Computed values

TiMoSiC$_3$ (P3m1, #156) by r2SCAN meta-GGA => unit-cell parameter a 3.273 Å, c lattice constant 15.65 Å
CoGaGe (Pnma) by r2SCAN meta-GGA => unit-cell parameter a 7.765 Å, b lattice parameter 3.991 Å, c lattice constant 5.571 Å
Nb$_5$WC$_3$ (P3m1, #156), vanadium incorporated on the W sublattice, 1/4 substitution by r2SCAN meta-GGA => unit-cell parameter a 3.115 Å, c lattice constant 14.74 Å, ⟨d$_{NN}$⟩ (dopant site, 3-fold coordination) 2.083 Å, volumetric strain based on volume per atom -0.388 %
Au3SnBi3 (R-3) by DFT (PBEsol) => unit-cell parameter a 8.545 Å, c lattice constant 16.93 Å, density 12.44 g/cc, mean nearest-neighbor separation 2.842 Å, minimum distance between any two atoms 2.838 Å
1T-TaS$_2$, O incorporated on the S sublattice, 5.56% O doping by r²SCAN+D3(BJ) => unit-cell parameter a 3.342 Å
Zn2NBr (Pna21) by r2SCAN meta-GGA => unit-cell parameter a 6.208 Å, b lattice parameter 7.636 Å, c lattice constant 6.086 Å; vs lab value: a = 6.222, b = 7.65, c = 6.094 Å (293 K, X-ray diffraction, on the paper's own axes)
Mo$_4$Cr$_3$ (P6/mmm, #191) by r2SCAN meta-GGA => unit-cell parameter a 4.802 Å, c lattice constant 4.901 Å
Ti$_2$CrCN$_2$ (Immm, #71) by r2SCAN meta-GGA => unit-cell parameter a 2.995 Å, b lattice parameter 4.220 Å, c lattice constant 8.991 Å, density 5.487 g/cc, mean nearest-neighbor separation 2.097 Å, minimum distance between any two atoms 2.090 Å
L11 PtCu (R-3m, #166), Pb incorporated on the Cu sublattice, 1/16 substitution by r2SCAN meta-GGA => unit-cell parameter a 2.740 Å, c lattice constant 12.90 Å, ⟨d$_{NN}$⟩ (dopant site, 12-fold coordination) 2.808 Å, volumetric strain based on volume per atom 2.662 %
FeGa (R-3m), Cd substituting for Ga (site 1 of 3), 1 in 13 by r2SCAN meta-GGA => unit-cell parameter a 12.57 Å, c lattice constant 7.739 Å, ⟨d$_{NN}$⟩ (dopant site, 12-fold coordination) 2.608 Å, volumetric strain based on volume per atom 2.190 %
AgIn$_3$As$_2$S$_2$ (P-4m2, #115) by r2SCAN meta-GGA => unit-cell parameter a 4.224 Å, c lattice constant 11.89 Å
InTaO$_4$ (Cmmm, #65) by HSE06 hybrid DFT => unit-cell parameter a 6.740 Å, b lattice parameter 6.995 Å, c lattice constant 3.139 Å, density 8.074 g/cc, mean nearest-neighbor separation 2.000 Å, minimum distance between any two atoms 1.953 Å
PdNi$_6$ (I4/mmm, #139), Co incorporated on the Ni sublattice (site 2 of 3), 1/30 substitution by DFT (PBEsol) => unit-cell parameter a 2.527 Å, c lattice constant 24.24 Å, ⟨d$_{NN}$⟩ (dopant site, 12-fold coordination) 2.460 Å, volumetric strain based on volume per atom 0.018 %
HfZr$_2$TiN$_4$ (P3m1, #156) by r2SCAN meta-GGA => unit-cell parameter a 3.117 Å, c lattice constant 10.77 Å
VCoPtPd (I-4m2, #119) by r2SCAN meta-GGA (remark: doubtful) => unit-cell parameter a 3.803 Å, c lattice constant 7.592 Å
Cu$_{11}$Ga$_3$ (Pm, #6), Si incorporated on the Ga sublattice (site 1 of 2), 1/6 substitution by r2SCAN meta-GGA => unit-cell parameter a 4.447 Å, b lattice parameter 4.179 Å, c lattice constant 9.268 Å, ⟨d$_{NN}$⟩ (dopant site, 12-fold coordination) 2.540 Å, volumetric strain based on volume per atom -0.593 %
CaPt$_2$O$_4$ (P4$_2$/mmc, #131), Pb incorporated on the Pt sublattice, 1/8 substitution by r2SCAN meta-GGA => unit-cell parameter a 5.797 Å, c lattice constant 5.720 Å, ⟨d$_{NN}$⟩ (dopant site, 4-fold coordination) 2.164 Å, volumetric strain based on volume per atom 4.094 %
PdCu$_6$ (R-3m, #166) by r2SCAN meta-GGA => unit-cell parameter a 4.077 Å, c lattice constant 17.56 Å
Y$_4$Ge$_2$N (I4/mmm, #139) by r2SCAN meta-GGA => unit-cell parameter a 4.575 Å, c lattice constant 15.27 Å, density 5.352 g/cc, mean nearest-neighbor separation 2.558 Å, minimum distance between any two atoms 2.288 Å
ordered HgS$_{0.75}$Se$_{0.25}$ (P3m1, #156), Sb incorporated on the Se sublattice (site 2 of 2), 1/6 substitution by r2SCAN meta-GGA => unit-cell parameter a 4.234 Å, c lattice constant 27.95 Å, ⟨d$_{NN}$⟩ (dopant site, 4-fold coordination) 2.713 Å, volumetric strain based on volume per atom 0.724 %
stannite Cu$_2$CdSnSe$_4$ (I-42m, #121) by r2SCAN meta-GGA => unit-cell parameter a 5.856 Å, c lattice constant 11.46 Å; vs lab value: a = 5.825, c = 11.389 Å (295 K, powder XRD)
Li$_5$PS (P4/mmm, #123) by r2SCAN meta-GGA => unit-cell parameter a 4.065 Å, c lattice constant 5.987 Å
BiSb$_3$S$_3$Te$_3$ (Pm, #6) by HSE06+D3 => unit-cell parameter a 7.290 Å, b lattice parameter 4.108 Å, c lattice constant 10.38 Å, density 5.781 g/cc, mean nearest-neighbor separation 2.681 Å, conventional unit cell angle β 103.2 degrees
MnAl (Pm-3m, #221), Ge incorporated on the Mn sublattice, 1/16 substitution by DFT (PBEsol) => unit-cell parameter a 2.926 Å, ⟨d$_{NN}$⟩ (dopant site, 8-fold coordination) 2.629 Å, volumetric strain based on volume per atom 1.333 %
Cu3Au-type Pt$_3$In, Cu incorporated on the Pt sublattice, 1/24 substitution by r2SCAN meta-GGA => unit-cell parameter a 4.008 Å, ⟨d$_{NN}$⟩ (dopant site, 12-fold coordination) 2.803 Å, volumetric strain based on volume per atom -0.489 %
La6In2Al (P31m) by DFT (PBEsol) => unit-cell parameter a 8.443 Å, c lattice constant 4.587 Å
BaNi2Sn2O7 (I4/mmm) by DFT (PBEsol) (remark: not the ground state) => unit-cell parameter a 4.140 Å, c lattice constant 16.93 Å
Cd$_2$ZnS$_2$Se (R3, #146), Te incorporated on the Se sublattice (next to 4 Cd), 1/4 substitution by r2SCAN meta-GGA => unit-cell parameter a 7.115 Å, c lattice constant 20.35 Å, ⟨d$_{NN}$⟩ (dopant site, 4-fold coordination) 2.750 Å, volumetric strain based on volume per atom 1.752 %
Mo2SSeTe2, Bi substituting for Se in a sheet, 1 in 6 by r2SCAN meta-GGA => unit-cell parameter a 3.394 Å, b lattice parameter 5.868 Å, z$_{max}$ − z$_{min}$ of the atomic positions 3.979 Å, ⟨d$_{NN}$⟩ (dopant site, 3-fold coordination) 2.878 Å, ΔA$_{atom}$/A$_{atom}$ 0.225 %
RhPtAl$_2$ (Cmmm, #65) by r2SCAN meta-GGA => unit-cell parameter a 5.747 Å, b lattice parameter 6.580 Å, c lattice constant 2.921 Å
orthorhombic AgCNS (Pnnm, #58), Ti incorporated on the Ag sublattice, 1/8 substitution by DFT (PBEsol) => unit-cell parameter a 6.818 Å, b lattice parameter 11.01 Å, c lattice constant 4.001 Å, avg. dopant–NN distance 1.968 Å, volumetric strain based on volume per atom -5.061 %
Sc$_4$HfN$_4$ (I4/m, #87) by r2SCAN meta-GGA => unit-cell parameter a 7.163 Å, c lattice constant 4.513 Å